Computed values

3C-aluminium nitride(110) surface, d_slab = 9.3 Å | PBE0@PBE | calculated direct band gap: 4.919 eV [observed: AlN (F-43m): smallest direct gap = 5.93 eV (film, spectroscopic ellipsometry)]